Computed values

DFT (PBEsol) predicts that AlZr4HfN6 [Pm] has an E_form of -1.79 eV atom⁻¹.

DFT (PBEsol) gives Ti3Co3Ge2Si [P-6] (+4.5% shear strain between [11-20] and [1-100]) an avg. NN distance rNN of 2.391 Å, a shortest Co nearest-neighbour distance of 2.265 Å and a longest Co bond length in the first coordination shell of 2.748 Å.

RPBE gives ordered Sn0.375Ge0.625 [Pm] ((001) biaxial strain, ε = +0.5%) an average volume per atom of 30.0 Å³/atom.

DFT (r2SCAN) predicts that delta-NbN has a bulk modulus B0 of 326 GPa. Measurements on it find a bulk modulus of 292 GPa (single crystal, from measured single-crystal elastic constants).